crystal	space group	method	mean atomic volume [Å^3/atom]	expt.
YFe$_5$	P6/mmm	PBEsol	13	volume 13.90 Å³/atom (diffraction)